DFT results

Calculations on CGePb2 (R3m) (shear strain of +1.8% between the [0001] and [1-100] directions) with SCAN yield a calculated band gap Eg of 0.0 eV.
With GGA-PBE, we obtain for Li5TaO5 (C2/m) a calculated band gap Eg of 3.9 eV.
Calculations on w-BN (P63mc) with DFT-LDA yield a calculated band gap Eg of 4.9 eV. Experiment gives BN (hexagonal, P63/mmc) a band gap of 6.4 eV (approximate).
With GFN1-xTB (tight binding), we obtain for MoSSe (P-6m2) (shear strain of +4.5% between the [11-20] and [1-100] directions) a calculated band gap Eg of 0.5 eV. As measured, MoSSe (P3m1) has a band gap of 1.96 eV (film, 1 layer, 13 K, scanning tunnelling spectroscopy).
Calculations on Cd2Te3Zn (I-4m2) with GGA-PBEsol yield a calculated band gap Eg of 0.8 eV.
Calculations on O4Sn3Zn (P4mm) with HSE06@PBE yield a calculated band gap Eg of 1.8 eV.
Calculations on B2Mn (P6/mmm) (external pressure of 20 GPa) with GGA-PBEsol yield a calculated band gap Eg of 0.0 eV. As measured, B2Mn (P6/mmm) at ambient pressure has a band gap of 0 eV (a metal, no gap).
Calculations on AlSb (F-43m) (-1.2% biaxial strain in the (001) plane) with HSE06@PBE yield a calculated band gap Eg of 1.7 eV. Experimentally, unstrained AlSb (sphalerite, F-43m) has a band gap of 1.6 eV (298 K).
Calculations on ordered W0.25Mo0.75Te2 (Pmm2) ((010)-plane biaxial strain: +1.6%) with GGA-PBE yield a calculated band gap Eg of 0.7 eV.
Calculations on BaAuInAs2 (P3m1) (-3% uniaxial strain along [0001]) with GGA-PBE yield a calculated band gap Eg of 0.0 eV.
Calculations on β-N4Si3 ((10-10)-plane biaxial strain: -1.6%) with HSE06@PBE yield a calculated band gap Eg of 6.0 eV. In experiments on unstrained N4Si3 (amorphous), the band gap is 5.0 eV (approximate value).
With DFT-LDA, we obtain for CaCdSn2 (P4/mmm) (+2.4% biaxial strain in the (001) plane, other dimensions held) a calculated band gap Eg of 0.0 eV.
With r²SCAN, we obtain for GaIn3Se2Te2 (F222) a calculated band gap Eg of 0.2 eV.
Calculations on Au2CRh2Se (P4mm) with SCAN yield a calculated band gap Eg of 0.0 eV.
Calculations on a sheet of SnGeSe4 (+2.4% biaxial strain in its plane) with HSEsol yield a calculated band gap Eg of 1.0 eV.
Calculations on GeIr2Si2 (I4/mmm) ((001)-plane biaxial strain: +2.25%) with DFT-LDA yield a calculated band gap Eg of 0.0 eV.
With GGA-PBEsol, we obtain for karrooite (MgO5Ti2) (Cmcm) ((100) in-plane biaxial strain of +2%, no out-of-plane cell relaxation) a calculated band gap Eg of 2.8 eV. Experiment gives unstrained MgO5Ti2 (pseudobrookite, Cmcm) a band gap of 3.4 eV.
With GGA-PBEsol, we obtain for alpha-cristobalite SiO2 (P41212) a calculated band gap Eg of 5.5 eV. Experiment gives SiO2 (phase not stated) a band gap of 9.0 eV (300 K).
Calculations on CrO6W (P4/nmm) with DFT-LDA yield a calculated band gap Eg of 0.0 eV.
With DFT-LDA, we obtain for InAl5N3As3 (P3m1) (at 6 GPa) a calculated band gap Eg of 0.0 eV.
Calculations on Al8As3P2Sb3 (P3m1) (-2.4% strain applied along the [0001] axis) with HSE06@PBE yield a calculated band gap Eg of 0.7 eV.
Calculations on AlB5N6 (Cm) with HSE06@PBE yield a calculated band gap Eg of 6.1 eV.
With HSE06@PBE, we obtain for ZnSiO3 (R32) (+1.5% uniaxial strain along [11-20]) a calculated band gap Eg of 5.2 eV.
With GGA-PBEsol, we obtain for Au2CdPr (Fm-3m) ((001)-plane biaxial strain: +1.5%) (remark: not the ground state) a calculated band gap Eg of 0.0 eV.
Calculations on CrMo7N8 (P3m1) ((0001) in-plane biaxial strain of +3.6%, no out-of-plane cell relaxation) with GGA-PBEsol yield a calculated band gap Eg of 0.0 eV.
With HSE03, we obtain for a two-dimensional crystal of HfS2Se2Ti (isotropic in-plane strain of -1.6%) a calculated band gap Eg of 0.5 eV.
Calculations on GaInO3 (I4/mcm) (external pressure of 12 GPa) with mBJ yield a calculated band gap Eg of 2.2 eV. Experiment gives GaInO3 (β-Ga2O3 type, C2/m) at ambient pressure a band gap of 3.3 eV (approximate).
With LAK, we obtain for CoGeNiSi (Pmm2) ((100) in-plane biaxial strain of -3%, no out-of-plane cell relaxation) a calculated band gap Eg of 0.0 eV.
Calculations on Mg4CdSnO6 (P-3m1) with GGA-PBE yield a calculated band gap Eg of 1.0 eV.
Calculations on InP ((001)-plane biaxial strain: -1.5%) with HSE06@PBE yield a calculated band gap Eg of 1.2 eV. In the lab, unstrained InP (cubic (-43m), F-43m) shows a band gap of 1.35 eV.
With PBE0@PBE, we obtain for ordered Ge0.5Si0.5S2 (I-4) (uniaxially strained by +3% along [001], zero transverse strain) a calculated band gap Eg of 4.1 eV.
Calculations on Nb2O5 (Cmmm) with HSE06@PBE yield a calculated band gap Eg of 3.4 eV. In experiments on Nb2O5 (Pbam), the band gap is 3.35 eV (powder, diffuse reflectance).